compound & symmetry & system & method & remark & calculated band gap [eV] & measured \\
\hline
rhombohedral ordered Sn0.25Si0.25Ge0.5 & R3m & (0001) biaxial strain, ε = +1.5% & rev-vdW-DF2 & - & 0.00 & - \\
AlBN2 & P-4m2 & - & DFT (r2SCAN) & - & 3.63 & - \\
monoclinic ordered RbLiCdSe0.5S1.5 & C2 & - & rMS-RPBEl & - & 2.31 & - \\
trigonal AlAsSeSi & P3m1 & - & DFT (PBEsol) & - & 1.00 & - \\
orthorhombic F2LiO4Sb3 & Amm2 & - & r2SCAN+D4 & - & 3.00 & - \\
cubic AgCu4Sr & F-43m & lattice parameters set to SrPd4Ag values & hybrid DFT (HSE06) & - & 0.00 & - \\
monoclinic Al2N4ScY & P2/m & - & DFT (r2SCAN) & - & 1.04 & - \\
rhombohedral Al3As5B2 & R3m & (10-10) biaxial strain, ε = -1.2% & hybrid DFT (HSE06) & - & 1.14 & - \\
rhombohedral Fe3Y2Zn & R-3m & - & hybrid DFT (HSE06) & - & 0.00 & - \\
rhombohedral BiLiS2 & R-3m & (0001) biaxial strain, ε = -1.5% & hybrid DFT (HSE06) & - & 2.11 & - \\
monoclinic ordered CdS0.8Se0.2 & Cm & +4.5% [010] uniaxial strain, lateral dimensions fixed & DFT (PBEsol) & - & 0.73 & - \\
tetragonal BeO & P4_2/mnm & - & DD-RSH-CAM & - & 11.33 & BeO (wurtzite, P63mc): band gap 10.6 eV \\
tetragonal AgKSe & P4/nmm & - & hybrid DFT (HSE06) & - & 1.37 & - \\
Rb2TlInO4 & P2/m & +2% biaxial strain in the (010) plane & r2SCAN0 & - & 3.39 & - \\
monoclinic HfS4Te & C2/m & - & HISS+SOC & - & 1.55 & - \\
tetragonal BaNi2O7Si2 & I4/mmm & - & HISS & not the ground state & 4.94 & - \\
CaF2-type CoSi2 & - & (110) biaxial strain, ε = +2% & hybrid DFT (HSE06) & - & 0.00 & - \\
cubic InIrMgZr & F-43m & - & CAM-B3LYP & - & 3.33 & - \\
tetragonal Mo3Ta5 & P4/mmm & - & hybrid DFT (HSE06) & - & 0.00 & - \\
rhombohedral Ga6InP7 & R3m & - & hybrid DFT (HSE06) & - & 2.00 & - \\
orthorhombic FeMn2Ni & Pmm2 & - & DFT (r2SCAN) & - & 0.00 & - \\
orthorhombic N2OSi2 & Cmc2_1 & -4.5% biaxial strain in (010), no Poisson relaxation & DFT (PBEsol) & - & 5.64 & - \\
trigonal ordered MgSe0.5Te0.5 & P3m1 & - & hybrid DFT (HSE06) & - & 2.63 & - \\
tetragonal BiCuOSe & P4/nmm & - & hybrid DFT (HSE06) & - & 1.22 & band gap 0.8 eV (ZrCuSiAs type) \\